MS0 predicts that a neutral Ca vacancy defect (site 2 of 2) in SrCa2YSe4 [P2/m, no. 10] (pure-element reservoirs, 32-atom supercell) (remark: doubtful: it includes the strain energy of another functional's geometry) has a formation energy E_f of 1.6 eV.
DFT-HSE06 predicts that a substitutional Sb impurity at the Sn site in IrSn [P-3m1, no. 164] (on 1 of 18 sublattice sites) has a ΔE_sub of -0.3 eV.
r²SCAN+D3(BJ) gives Bi4TeS5 [Pmn21, no. 31] a theoretical E_gap of 1.4 eV.
DFT-HSE06 gives As substituting for Ge (site 2 of 7) in Sn2Si5Ge7 [P1] (1 in 14) a theoretical maximum bandgap in the neighbourhood of the Fermi energy of 0.798 eV and a theoretical E_gap (HOMO-LUMO) of 0.000 eV.
DFT (LDA) predicts that MgLi2SiSe2S2 [C2, no. 5] has a formation energy from the elements of -1.1 eV atom⁻¹.
DFT-PBEsol predicts that Y2ZnAl [Fm-3m, no. 225] has an electronic DOS in a window of about ±0.2 eV centered on the Fermi energy of 0.631 states/eV per atom and a ⟨vF⟩ of 3.587 10⁵ m/s.
DFT-r2SCAN gives the (110) surface of V4CrMn [P4/mmm] (8.1 Å film) an electron work function of 4.8 eV.
PET-OMAD-S (machine-learned potential) gives WInO4 [P21/c, no. 14] a Hill shear modulus of 81.06 GPa, an E_VRH of 211.2 GPa, a Voigt-Reuss-Hill Poisson ratio ν_VRH of 0.303, an isotropic aggregate VP of 5.884 km/s, a transverse elastic wave velocity in the polycrystal of 3.130 km/s and a θD from the mean sound velocity of 453.2 K.
DFT (LDA) gives vanadium at a substitutional site in Si (elemental silicon) [Ia-3, no. 206] (on 1 of 64 sublattice sites) (remark: doubtful: it includes the strain energy of another functional's geometry) a ΔE_sub of 1.6 eV.
DFT-HSE06 predicts that a neutral Br interstitial in Cs3RbBr4 [I4/mmm] (32-atom cell, from the pure elements) (remark: doubtful: it includes the strain energy of another functional's geometry) has a formation energy E_f of 1.0 eV.
DFT-PBEsol predicts that the (110) face of WMn2Ga [Fm-3m, no. 225] (d_slab = 4.1 Å) has an electron work function of 4.8 eV.
Measurements on Cu3Sn (Cmcm) find a volume of 14.29 Å³/atom (293 K, diffraction). DFT-PBEsol gives Cu3Sn [I4/mmm, no. 139] an atomic volume of 14 Å³/atom.
PET-OMat-S (machine-learned potential) predicts that a neutral Cu vacancy in IrRhCuSi [F-43m] (32-atom cell, from the pure elements) has a formation energy E_f of -0.1 eV.
DFT-PBEsol predicts that Cd2Zn3S2Se3 [Imm2, no. 44] has a transverse elastic wave velocity in the polycrystal of 2.107 km/s and a θD from the mean sound velocity of 247.1 K.
DFT-HSE06 predicts that BeCuSeTe [Cc, no. 9] (remark: doubtful: it includes the strain energy of another functional's geometry) has a mixing enthalpy with respect to I-42d Be2SeTe and I-42d Cu2SeTe of 38.16 meV per atom.
DFT-PBEsol gives a substitutional Zr impurity at the La site in double perovskite MgLa2GeO6 (on 1 of 6 sublattice sites) (remark: doubtful: the cell isn't fully relaxed) a ΔE_sub of 3.2 eV.